compound; symmetry; system; functional; remark; magnetic moment per atom [Bohr magnetons per atom]; experimental value
monoclinic ordered MnP0.25Sb0.625As0.125; #8; -; DFT-r2SCAN; -; 1.2; -
cubic HfFe2; #227; -; MS-B86bl; -; 1.1; saturation moment per atom = 1.12 μB (4.2 K, saturation magnetization)
monoclinic MnO; #8; P = 2 GPa; DFT-HSE06; -; 0.0; -
cubic La2FeAlSe6; #225; -; DFT-PBEsol; doubtful; 0.2; -
tetragonal Co3Pt; #139; -; DFT-r2SCAN; -; 1.5; -
tetragonal URuGa5; #123; +2.4% [110]/[001] shear strain; DFT-HSE06; not the ground state; 0.3; -
tetragonal Ta3TiO8; #121; -; r2SCAN+D3(BJ)-ATM; -; 0.2; -
orthorhombic RuCuAl; #74; ε_[001] = -0.5%, uniaxial; DFT-PBEsol; -; 0.2; -
AuCu3-type UTl3; -; -; PBEsol+U; -; 0.0; -
rhombohedral BaOsF6; #166; -; AM05; -; 0.2; -
orthorhombic BaFePtP2; #22; -; DFT-PBEsol; -; 0.0; -
rhombohedral Ca2MnI6; #148; -; DFT-HSE06; -; 0.6; -